Ge2SSe, neutral Se-on-Ge antisite (next to 1 S and 2 Se) in a sheet, 32-atom cell, from the pure elements by revPBE (remark: doubtful: it includes the strain energy of another functional's geometry) → formation energy 1.67 eV
ordered In0.5Ga0.5P0.5Sb0.5 in P3m1, No. 156, Pb dopant on a Ga site, under +2% of biaxial strain in the (0001) plane (on the ordered crystal's own axes), 1 in 9 by GGA-PBE → density of states within about 0.4 eV of the Fermi level 0.201 states/eV per atom
NbO2 in I4_1/a, No. 88, (110) facet, 6.9 Å film by GGA-PBE → mean distance to the nearest neighbour 1.943 Å, distance between the film's outermost nuclei 6.464 Å, shortest distance between two atoms 1.887 Å
NiPd5 in P-3m1, No. 164, (10-10) facet, 4.8 Å film by GGA-PBE → density of states within about 0.2 eV of the Fermi level 1.802 states/eV per atom, spin polarisation near the Fermi level -29.51 %, largest spin moment on one atom 0.959 μB
ordered Cd0.5Zn0.5Cl2 in C2/m, No. 12, isolated sheet, 1 layer by GLLB-SC → calculated band gap 6.70 eV
ordered YTa0.5Nb0.5O4 in C2, No. 5, neutral H interstitial, 24-atom cell, from the pure elements by SCAN (remark: doubtful: it includes the strain energy of another functional's geometry) → formation energy 1.51 eV
Cd3S2Se in P-3m1, No. 164, (11-20) facet, 3.9 Å film by r2SCAN meta-GGA → electron affinity 4.18 eV
Bi2O2Se in I4/mmm by GGA-PBEsol → formation energy -1.05 eV per atom [experiment: formation enthalpy -438 kJ/mol (give or take 0.035, at 298 K, from decomposition pressures)]
Li3Mg3Hg2 in P-6m2 by RPBE+D3 (remark: doubtful) → density of states within about 0.4 eV of the Fermi level 0.335 states/eV per atom
AlN in F-43m, No. 216, Ge dopant on an Al site, 1 in 27 by LAK (remark: doubtful) → net spin moment of the cell 0.407 μB, largest spin moment on one atom 0.012 μB
Mn2AlSb in P21, (001) surface, 14.8 Å film by GGA-PBE → work function 4.14 eV
TiZrHfN3 in P3m1, No. 156 by SevenNet-0 (machine-learned potential) (remark: without LO-TO splitting) → highest zone-center phonon frequency 541 cm⁻¹
Al2CS in Cm, No. 8, neutral vacancy on the Al sublattice (3-fold site), under -1.6% of biaxial strain in the (11-20) plane (on the ordered crystal's own axes), 32-atom cell by PBE+D3(BJ) (remark: doubtful: the moment doesn't fit the electron count, so bands are partly filled on this k-mesh) → net spin moment of the cell 1.327 μB, largest spin moment on one atom 0.506 μB
CaH2O2 in P-3m1, No. 164, isolated sheet, 4 layers by HSE06@PBE → calculated smallest direct gap 5.333 eV
AlGa3P4 in P-43m, neutral P vacancy, 32-atom cell by GGA-PBEsol → mean outward shift of the defect site's first shell of neighbours -0.209 Å, largest shift of a host atom 0.345 Å
FeCl3 in P312, No. 149, isolated sheet, 1 layer by rev-vdW-DF2 → ionization potential 7.23 eV